Computed values

* Au3Cu2Ag (C2/m): HSEsol volume 15.2 Å³/atom
* MgCd2Se3 (P-3m1): PBEsol volume 21.7 Å³/atom
* HgZn3Te2S2 (Cm): r2SCAN+D3(BJ) volume 24.9 Å³/atom
* hcp Li (P6_3/mmc): PET-OMAD-S (machine-learned potential) volume 20.3 Å³/atom; vs lab value: volume 21.34 Å³/atom (78 K, diffraction)
* MgTi2Pd3 (P4/mmm): r2SCAN volume 15.5 Å³/atom
* ordered Ga0.8Al0.2N (I-4m2), pressure: 2 GPa: PBEsol volume 11.1 Å³/atom
* Ag2AlBS4 (I-4), biaxial ε∥ = -1.5%, (001) plane: MACE-MPA-0 (machine-learned potential) volume 18.9 Å³/atom
* LaCo2SiGe (I4mm): PBEsol volume 16.0 Å³/atom
* NbNi2 (Immm): r2SCAN volume 12.8 Å³/atom
* HfSSe (P3m1): HSE06+D3(BJ) volume 22.4 Å³/atom
* HfSiO4 (I4_1/amd), biaxial ε∥ = -1%, (100) plane: r2SCAN volume 10.6 Å³/atom; vs lab value: unstrained HfSiO4 (I41/amd): volume 10.73 Å³/atom (diffraction)
* MgCd5S6 (Cm), biaxial ε∥ = -2.4%, (010) plane: PET-MAD-S 1.6+D3(BJ) (machine-learned potential) volume 24.0 Å³/atom
* AgCu2PS4 (I-42m): HSE06 volume 18.8 Å³/atom
* η-Ti3N2 (R-3m): PBEsol volume 10.9 Å³/atom
* BaWF6 (Fm-3m), -1% uniaxial strain along [001]: vdW-DF3-opt1 volume 23.3 Å³/atom
* AlN (F-43m), biaxial ε∥ = -1.5%, (001) plane: mBEEF volume 10.2 Å³/atom; vs lab value: unstrained AlN (P63mc): volume 10.43 Å³/atom (diffraction)